[r2SCAN meta-GGA] rhombohedral yttrium vanadium tin oxide Y₄V₃SnO₁₄ (space group R3̄m): largest atomic spin magnetic moment = 1.010 μB
[DFT (PBEsol)] tetragonal rubidium zirconium iron arsenide RbZrFeAs₂ (space group I4̄m2), opposite spins on successive (110) layers: largest atomic spin magnetic moment = 2.432 μB, relative energy vs. the run started from ferromagnetic order = 111.7 meV per Fe atom
[DFT-LDA] NaNiO2 (space group Cmcm), spins alternating (010) planes: largest atomic spin magnetic moment = 0.682 μB; vs expt.: NaNiO2 (monoclinic Jahn-Teller distorted layered structure, C2/m): ordered moment 1 μB (powder, for Ni, neutron diffraction)
[PBE+U] rhombohedral strontium gold vanadium oxide Sr₃AuVO₆ (space group R3̄c): largest atomic spin magnetic moment = 0.000 μB
[optB88-vdW] trigonal Mn₂Sb₂O₅ (space group P3̄m1), at 4.5 GPa: largest atomic spin magnetic moment = 4.489 μB
[DFT (PBE)] orthorhombic LiVAsO₅ (space group Pnma), uniaxial [100] strain of +1.5%, laterally clamped: largest atomic spin magnetic moment = 0.958 μB, E(ε) − E(0) = 0.349 meV atom⁻¹, uniaxial stress (tension positive) = 1.055 GPa
[DFT (PBEsol)] orthorhombic yttrium chromium oxide YCrO₃ (space group Pnma), biaxial ε∥ = +1%, (100) plane (remark: not the ground state): largest atomic spin magnetic moment = 2.993 μB; vs expt.: unstrained YCrO3 (Pnma): ordered moment 2.96 μB (for Cr, 4.2 K)
[PBE+U] tetragonal tantalum vanadium oxide TaVO₄ (space group P4̄2₁m): largest atomic spin magnetic moment = 1.829 μB